{"formula": "triclinic MgHgSn₂AsP₃", "sg": "P1", "xc": "r2SCAN", "mh* (harmonic average over directions) [m0]": 0.189, "largest normal-mode wavenumber at the simulation cell's Brillouin-zone center [cm-1]": 359.5, "ΔH_mix relative to MgHgSn₂As₄ (I4̄) and MgHgSn₂P₄ (I4̄) [meV per atom]": 1.911}
{"formula": "trigonal Co₂Al₂Si", "sg": "P3̄m1", "xc": "PBEsol", "elastic stiffness constant C33 [GPa]": 311.6, "elastic stiffness constant C44 [GPa]": 113.9, "Poisson's ratio (Hill)": 0.257, "speed of sound (longitudinal, polycrystalline) [km s⁻¹]": 7.636, "polycrystalline transverse sound velocity [km s⁻¹]": 4.370, "elastic Debye temperature θD [K]": 620.5}
{"formula": "NiAs-type NbS", "sg": "P63/mmc", "xc": "HSEsol", "theoretical bandgap [eV]": 0.00}
{"formula": "orthorhombic Sr₂Ru₂NiIrAs₄", "sg": "C222", "case": "-3.6% biaxial strain in the (010) plane", "xc": "r2SCAN", "D(E) averaged from about 0.2 eV below to about 0.2 eV above EF [states/eV per atom]": 0.439, "E_strain [meV per atom]": 27.05, "half-trace of the in-plane stress tensor (compression negative) [GPa]": -6.434}
{"formula": "trigonal Al₃NAs₂", "sg": "P3m1", "xc": "revTPSS", "cell volume per atom [A^3/atom]": 18.4}
{"formula": "orthorhombic Hf₂V₂N₃", "sg": "Imm2", "xc": "r2SCAN", "formation enthalpy [eV per atom]": -1.29}
{"formula": "In2Al2AsBi3", "sg": "P3m1", "xc": "PET-OMAD-S (machine-learned potential)", "remark": "without LO-TO splitting", "highest optical phonon frequency at Γ [cm-1]": 323}
{"formula": "tetragonal CoCu₅", "sg": "P4/mmm", "case": "+2.25% uniaxial strain along [001]", "xc": "PBEsol+SOC", "D(E) averaged from about 0.2 eV below to about 0.2 eV above EF [states/eV per atom]": 0.588, "max. atomic spin moment ms [μB]": 1.643, "maximum absolute site-resolved orbital moment m_orb [μB]": 0.098}
{"formula": "beta-Ti₃Au", "sg": "Pm3̄n", "xc": "HISS", "cell volume per atom [A^3/atom]": 16.2, "experimental value": "volume = 16.54 Å³/atom (diffraction)"}
{"formula": "tetragonal CaFeO₄", "sg": "I4̄", "case": "on the lattice of CaRuO4", "xc": "PBEsol+SOC", "magnetic moment [Bohr magnetons per atom]": 0.00}
{"formula": "tetragonal Cs₂K₂Mg₄SbAs₃", "sg": "I4mm", "case": "+0.75% biaxial strain in the (001) plane", "xc": "HSE06", "theoretical bandgap [eV]": 1.59}
{"formula": "MgAgVO4", "sg": "I-4", "xc": "PBEsol", "static dielectric constant κ": 6.9}
{"formula": "trigonal MgLaCuP₂", "sg": "P3m1", "case": "-0.8% biaxial strain in the (11-20) plane", "xc": "r²SCAN+SOC", "cell volume per atom [A^3/atom]": 20.4}
{"formula": "cubic CTe₂", "sg": "Pa3̄", "xc": "r²SCAN+D3(BJ)", "theoretical bandgap [eV]": 1.45}
{"formula": "monoclinic Sr₂N₂Cl", "sg": "C2/c", "xc": "r2SCAN", "cell volume per atom [A^3/atom]": 19.9}
{"formula": "NiAs-type AuSn", "case": "+2.4% biaxial strain in the (0001) plane, other dimensions held", "xc": "PBEsol", "frequency of the lowest Γ-point optical mode (negative values denote imaginary frequencies) [cm-1]": 42.95}
{"formula": "monoclinic Ba₃SiSe₃SO", "sg": "Cm", "xc": "MACE-MPA-0 (machine-learned potential)", "polycrystalline transverse sound velocity [km s⁻¹]": 1.836, "elastic Debye temperature θD [K]": 195.4}
{"formula": "tetragonal CrCu₅", "sg": "P4/mmm", "case": "on the lattice of CrNi5", "xc": "MACE-MPA-0 (machine-learned potential)", "remark": "without LO-TO splitting", "highest optical phonon frequency at Γ [cm-1]": 284}
{"formula": "tetragonal HfGeN₂O", "sg": "I4mm", "xc": "PBEsol", "cell volume per atom [A^3/atom]": 15.2}
{"formula": "Zn2Ag2Al", "sg": "I4/mmm", "xc": "PET-MAD-S 1.6 (machine-learned potential)", "elastic stiffness constant C44 [GPa]": 11.73, "Poisson's ratio (Hill)": 0.386, "speed of sound (longitudinal, polycrystalline) [km s⁻¹]": 3.858, "polycrystalline transverse sound velocity [km s⁻¹]": 1.665, "elastic Debye temperature θD [K]": 223.1}
{"formula": "monoclinic Zn₂Y₂Cu₂As₃P", "sg": "Cm", "case": "+1% biaxial strain in the (001) plane", "xc": "HSE06", "theoretical bandgap [eV]": 0.47}
{"formula": "tetragonal Tl₂SbBi", "sg": "I4̄2d", "xc": "MACE-MPA-0 (machine-learned potential)", "bulk modulus B [GPa]": 31}
{"formula": "orthorhombic BaSrPd₂Ge₆", "sg": "Amm2", "xc": "SevenNet-l3i5 (machine-learned potential)", "formation enthalpy [eV per atom]": -0.55}
{"formula": "hexagonal BiCuO₂", "sg": "P6₃/mmc", "xc": "GW (G₀W₀@r²SCAN)", "theoretical minimum direct energy gap [eV]": 1.910}